Simulation summary

Compound, Space group, Case, Method, Remark, Ionization potential (IP) [eV], observed
Cl1 Sb1 Te1, -, freestanding sheet, HSE06+D3(BJ), doubtful, 5.98, -
ordered In0.8Ga0.2P0.8As0.2, "Imm2, orthorhombic", "(010) face, t_film = 8.2 Å", HISS, -, 5.78, -
ordered Cs1.5Rb0.5NaAs, "P3m1, trigonal", "(11-20) face, t_film = 10.8 Å", HSE06, -, 2.55, -
Ba1 Bi1 Cu1, "P-6m2, hexagonal", "(11-20) face, t_film = 4.6 Å", r2SCAN, -, 3.04, -
GeSe (germanium selenide), "Imm2, orthorhombic", "(010) face, t_film = 15.8 Å", optB88-vdW, -, 5.30, "GeSe (orthorhombic (GeS-type, Pnma)): ionisation energy = 5.47 eV (photoemission)"
half-Heusler VRuSb, F-43m, "(110) surface, 6.3 Å film", HSE06, -, 4.39, -
Ca1 P1 S3, -, "neutral vacant Ca site in a sheet, supercell size: 40 atoms", r2SCAN+D3(BJ)-ATM, doubtful, 7.05, -
Bi2 Ca2 Cd1, "Cmc2_1, orthorhombic", "(010) face, t_film = 17.5 Å", PBEsol, -, 3.07, -
Cs2MnCl6, Fm-3m, "(110) surface, 14.3 Å film", HSE06, -, 7.71, -
N6 O1 P4, "Pnnm, orthorhombic", "(010) face, t_film = 3.4 Å", AM05, -, 5.68, -
HgZn2Te3, Cc, "(010) surface, 6.6 Å film", r2SCAN, -, 5.35, -
Zr2S3Se, Pmn21, "sheet, 2 layers", mBEEF, doubtful, 6.69, "ZrS1.5Se0.5 (alloy, P-3m1): ionisation energy = 6.74 eV ((001) face, photoemission threshold)"
Pb5Se2Te3, Immm, "(100) surface, 4.4 Å film", WC, "doubtful: the cells may differ in a second way, such as a distortion that only some of them made, so their differences needn't come from the stated change", 4.59, -
BeGeAs2, I-42d, "(110) surface, 3.8 Å film", LDA, -, 5.46, -
Ca1 Cl1 O1, -, "neutral vacant O site in a sheet, supercell size: 24 atoms", LDA, -, 7.87, -
Ca1 F1 Se2 Y1, "P4/nmm, tetragonal", "(100) face, t_film = 4.0 Å", r2SCAN+D3(BJ)-ATM, -, 5.46, -